monoclinic Ga3 In1 P2 Sb2 (space group Pm), uniaxial strain ε = -1.5% along [100] by PBEsol → mean atomic volume 25 Å³ per atom
cubic Co2 Yb1 (space group Fd-3m), biaxial ε_∥ = +1%, (001) plane by r2SCAN → mean atomic volume 15 Å³ per atom; vs lab value: unstrained Co2 Yb1 (Fd-3m): volume = 15.04 Å³/atom (diffraction)
NbIrSi (space group F-43m) by LDA → mean atomic volume 17 Å³ per atom; vs lab value: NbIrSi (Pnma): volume = 14.76 Å³/atom (diffraction)
Heusler MgNi2In by MS-PBEl → mean atomic volume 14 Å³ per atom